Simulation summary

We ran HISS on a (100) slab of Ir₈Cu intermetallic (I4/mmm) (8.1 Å film) and found that its calculated band gap is 0.00 eV.

When a (112̄0) slab of potassium strontium antimonide (KSrSb) (P6₃/mmc) (11.5 Å film) is calculated with r²SCAN+SOC, the calculated band gap is 0.51 eV.

We ran HSE12s on a (101̄1) slab of hexagonal FeGe (10.6 Å film) and found that its calculated band gap is 0.00 eV. Measurements on bulk FeGe (hexagonal kagome (CoSn type), P6/mmm) find a band gap of 0 eV (metallic, no gap).

We ran HSE12 on a (001) slab of LaPb intermetallic (I4₁/amd) (16.6 Å film) and found that its calculated band gap is 0.00 eV.

We ran OFR2 on YHOSe (P2₁/m) and found that its calculated band gap is 2.26 eV.

We ran hybrid DFT (HSE06) on W3Ni2Al3 (P-62m) and found that its calculated band gap is 0.00 eV.

We ran HSE03 on the (10-10) surface of YCuPb (P63mc) (11.8 Å film) and found that its calculated band gap is 0.00 eV.

We ran DFT (r2SCAN) on a (010) slab of ordered Hf₀.₅Ti₁.₅Ga (Pmc2₁) (8.3 Å film) and found that its calculated band gap is 0.00 eV.

When a (010) surface slab of BaAg intermetallic (about 10 Å thick) is calculated with DFT (r2SCAN), the calculated band gap is 0.00 eV.

We ran DFT (r2SCAN) on a (110) slab of Ni₃AgAl₄ intermetallic (P4/mmm) (6.1 Å film) and found that its calculated band gap is 0.00 eV.

When the (0001) surface of Hf6In2N (P-3m1) (10.2 Å film) is calculated with vdW-DF3-opt2, the calculated band gap is 0.00 eV.

When a (010) slab of magnesium niobium oxide (Mg₂Nb₂O₇) (C2/m) (13.1 Å film) is calculated with N12-SX, the calculated band gap is 5.40 eV.